Computed values

SnSmO in #129 / WC / magnetic moment 1.76 μB/atom
Co<sub>3</sub>Si<sub>2</sub> in #123 / DFT-r2SCAN / magnetic moment 0.65 μB/atom
SnAuCo<sub>2</sub> in #123, -1% (100) biaxial strain / DFT (LDA) / magnetic moment 0.28 μB/atom
Cu<sub>2</sub>Co in #164, +3% (0001) biaxial strain / DFT (LDA) / magnetic moment 0.49 μB/atom
Au<sub>2</sub>V in #63, +2.4% (010) biaxial strain / DFT-HSE06 / magnetic moment 0.00 μB/atom
GaCo<sub>2</sub>Ir<sub>2</sub>Cr<sub>2</sub>Si in #115 / DFT-PBEsol / magnetic moment 0.88 μB/atom
MnB in Cmcm, +1% biaxial strain in the (001) plane / DFT-r2SCAN / magnetic moment 1.08 μB/atom [expt.: unstrained MnB (Cmcm): saturation moment per atom = 0.77 μB (10 K, vibrating-sample magnetometry)]
NiPt<sub>2</sub>Co<sub>2</sub>Fe<sub>5</sub> in #99, -1.2% (100) biaxial strain / DFT-PBEsol / magnetic moment 1.84 μB/atom
BiCu<sub>2</sub>SrF<sub>8</sub> in #2 / TM / magnetic moment 0.08 μB/atom
Sn<sub>2</sub>Fe in #70, opposite spins on successive (010) layers / DFT-HSE06 / magnetic moment 0.00 μB/atom
Al<sub>3</sub>Co<sub>4</sub>Ti in #139 / AM05 / magnetic moment 0.09 μB/atom
Co<sub>4</sub>MnTiSi<sub>2</sub> in #129 / DFT-PBEsol / magnetic moment 0.87 μB/atom